Calculated properties

LaYGeI₂, ultrathin sheet, isotropic in-plane strain of -0.75% / LDA (VWN) / calculated band gap: 0.3 eV
hexagonal InGaO₃ (P6₃/mmc), (0001) in-plane biaxial strain of +2% / HSE06@PBE / calculated band gap: 2.9 eV [measured: unstrained InGaO3 (β-Ga2O3 type, C2/m): band gap = 3.3 eV (approximate)]
HfNi₆Ge₃Si₃ (P6̄m2), -2.25% biaxial strain in (0001), no Poisson relaxation / PBE / calculated band gap: 0.0 eV
NbW₂Mo₃ (C2/m), (001) in-plane biaxial strain of +1.6% / PBEsol / calculated band gap: 0.0 eV
strontium metaplumbate (SrPbO₃) (Pm3̄m) / RPBE+D3 / calculated band gap: 0.0 eV [measured: SrPbO3 (Pnma): band gap = 1.76 eV (optical)]
wurtzite aluminium arsenide / HSE06 / calculated band gap: 2.4 eV [measured: AlAs (phase not stated): band gap = 2.2 eV (at 0 or 4 K)]
MgGeO₂ (P4mm) / GW (G0W0@PBE) / calculated band gap: 2.6 eV
AlBiO₄ (P3₂21) / HSE06@PBE / calculated band gap: 2.8 eV
SbVTe4, sheet, +3% uniaxial strain in its plane, at right angles to a shortest lattice vector / PBE / calculated band gap: 0.0 eV
CsKFe₄As₄ (Cmmm) / RPBE / calculated band gap: 0.0 eV
copper(I) tetrathiophosphate (Cu₃PS₄) (Pm) / rVV10 / calculated band gap: 0.0 eV
Pb6S3Se2Te (P2/m) / WC / calculated band gap: 0.0 eV